Calculated properties

Stillinger-Weber (force field) predicts that zincblende CdS (F-43m, cubic) (-0.75% [111] uniaxial strain) has an energy relative to the unstrained cell of 0.488 meV/atom and a uniaxial stress, positive in tension of -0.839 GPa.
GGA-PBEsol predicts that cubic GaBi (Pm-3m, cubic) has a volume of 24.5 Å³ per atom.
GGA-PBE predicts that cubic PbTiO3 (starting from the Pm-3m structure) has a volume of 12.5 Å³ per atom. Measurements on PbTiO3 (P4mm) find a volume of 12.62 Å³/atom (298 K, diffraction).
GGA-PBE predicts that cubic Tl3TaSe4 (I-43m, cubic) has a theoretical band gap of 2.26 eV.
HSE06 hybrid DFT predicts that orthorhombic ordered Ge0.125Si0.875 (Pmm2, orthorhombic) (+3% shear, axes [100] and [010]) has a theoretical smallest direct gap of 1.170 eV.
r2SCAN meta-GGA gives cubic CrSi (P213, cubic) ((001) plane strained biaxially by +3%) a volume of 12.3 Å³ per atom. In the lab, unstrained CrSi (P213) shows a volume of 12.33 Å³/atom (diffraction).
PET-OMAD-S+D3(BJ) (machine-learned potential) predicts that hexagonal ordered W0.75Mo0.25S2 (P-6m2, hexagonal) ((0001) plane strained biaxially by +1.5%) has a volume of 16.9 Å³ per atom.
r2SCAN meta-GGA gives In4SbAs3 (P-43m) a formation energy of -0.34 eV per atom.
GGA-PBEsol gives L10 FeNi (P4/mmm, tetragonal) (at a pressure of 1.5 GPa) a net magnetic moment of 1.59 μB per atom. In the lab, Fe0.5Ni0.5 (alloy, Fm-3m) at ambient pressure shows a saturation moment per atom of 1.69 μB (experimental value quoted from Swartzendruber et al.).
r2SCAN+rVV10 predicts that hexagonal TaTe2 (P63/mmc, hexagonal) has a density of states within about 0.2 eV of the Fermi level of 0.729 states/eV per atom.
GGA-PBEsol predicts that trigonal AuNiPdSn (P3m1, trigonal) ((11-20) plane strained biaxially by -1%) has a strain normal to the (11-20) plane of 1.636 %.
GGA-PBEsol gives tetragonal Cu2ZnHfS4 (I-4, tetragonal) a lattice constant a of 5.335 Å, a lattice constant c of 10.81 Å, a density of 5.386 g/cm³, a mean distance to the nearest neighbour of 2.302 Å, a shortest distance from Cu to its first shell of neighbours of 2.282 Å and a longest distance from Cu to its first shell of neighbours of 2.284 Å.
GGA-PBE gives monoclinic ordered InP0.5As0.25Sb0.25 (Pm, monoclinic) a lattice constant a of 7.577 Å, a lattice constant b of 4.369 Å, a lattice constant c of 7.594 Å, a density of 5.025 g/cm³, a mean distance to the nearest neighbour of 2.630 Å and a β of the conventional cell of 109.3 °.
LDA+SOC gives tetragonal Cu2SnPAs (P4mm, tetragonal) (remark: doubtful) a density of states within about 0.2 eV of the Fermi level of 0.341 states/eV per atom.
GGA-PBEsol predicts that monoclinic ordered Hf0.5Ti0.5O2 (Pc, monoclinic) (+1.5% [001] uniaxial strain) has a volume of 10.6 Å³ per atom.
r2SCAN+rVV10 predicts that monoclinic ordered Ga0.25Al0.75N (Cm, monoclinic) (P3m1-type ordering) has a theoretical band gap of 3.87 eV. Measurements on Ga0.25Al0.75N (alloy, P63mc) find a band gap of 5.2 eV (film, doped, 295 K, photoluminescence).
PW91 predicts that orthorhombic Sr2SnNbO6 (Pmm2, orthorhombic) has a formation energy of -2.60 eV per atom.
GGA-PBEsol gives hexagonal La2O3 (P6/mmm, hexagonal) ((0001) plane strained biaxially by -2%) a strain normal to the (0001) plane of 0.845 %.
SevenNet-0 (machine-learned potential) predicts that tetragonal Sr2SnPbO6 (P4mm, tetragonal) has a shear modulus (Hill average) of 53.18 GPa, a Young's modulus (Hill average) of 136.5 GPa, an energy relative to the Pmm2 structure of -0.42 meV/atom, a Poisson's ratio (Hill average) of 0.283, a longitudinal speed of sound in a polycrystal of 5.156 km/s and a transverse speed of sound in a polycrystal of 2.835 km/s.
GGA-PBE predicts that hexagonal InGa2As3 (P63mc, hexagonal) has a density of 5.156 g/cm³, a mean distance to the nearest neighbour of 2.523 Å, a lattice constant a of 4.156 Å, a lattice constant c of 20.63 Å and a mean distance from the As site to its 4 nearest neighbours of 2.558 Å.
GGA-PBEsol predicts that orthorhombic WMo5C6 (Amm2, orthorhombic) (-1% [001] uniaxial strain) has a density of states within about 0.4 eV of the Fermi level of 0.211 states/eV per atom, an energy relative to the unstrained cell of 1.850 meV/atom and a uniaxial stress, positive in tension of -5.828 GPa.
r2SCAN meta-GGA predicts that orthorhombic Ti2Hf3Nb2C7 (Imm2, orthorhombic) has a theoretical band gap of 0.00 eV.
r2SCAN meta-GGA gives orthorhombic BaPbZr2O6 (Pmm2, orthorhombic) (remark: doubtful: it includes the strain energy of another functional's geometry) a formation energy of -3.18 eV per atom.
GGA-PBE gives rhombohedral CoAl (R-3m, rhombohedral) (collinear AFM, moments changing sign from one (0001) plane to the next) a density of 5.767 g/cm³ and a mean distance to the nearest neighbour of 2.494 Å. In the lab, CoAl (Pm-3m) shows a density of 6.04 g/cm³.
GGA-PBEsol gives Sr2TiPbO6 (P4/mmm) a lattice constant a of 4.078 Å, a lattice constant c of 8.109 Å, a density of 6.481 g/cm³ and a mean distance to the nearest neighbour of 2.140 Å.
GGA-PBEsol predicts that orthorhombic HgCd2S2Se (Imm2, orthorhombic) (cell parameters taken from HgZn2S2Se) has a mean distance to the nearest neighbour of 2.407 Å and a mean distance from the Cd site to its 4 nearest neighbours of 2.415 Å.
MACE-MPA-0 (machine-learned potential) gives CsCl-type YRh a shear modulus (Hill average) of 39.23 GPa, a Young's modulus (Hill average) of 105.0 GPa, an elastic constant C11 of 165.3 GPa, an elastic constant C12 of 79.21 GPa, an elastic constant C44 of 36.86 GPa and a Poisson's ratio (Hill average) of 0.338.
PBE+D3(BJ) predicts that 1T-PtSe2 ((0001) plane strained biaxially by -1.2%) has a lowest optical phonon at the zone centre (negative if imaginary) of 162.0 cm⁻¹.
DFT-LDA predicts that a sheet of AlSe (+1.5% uniaxial strain along a shortest lattice vector, other dimensions held) has an electron affinity of 3.59 eV.
MACE-MPA-0 (machine-learned potential) predicts that orthorhombic Mg3CoF8 (Cmmm, orthorhombic) has a lowest optical phonon at the zone centre (negative if imaginary) of 96.80 cm⁻¹.
GGA-PBE predicts that trigonal Ga2AlN3 (P3m1, trigonal) (+3% [11-20] uniaxial strain) has a hole mass (harmonic mean over directions) of 0.478 m_e.
GGA-PBE predicts that monoclinic TaVS5 (Pm, monoclinic) (at a pressure of 10 GPa) has a volume of 17.7 Å³ per atom.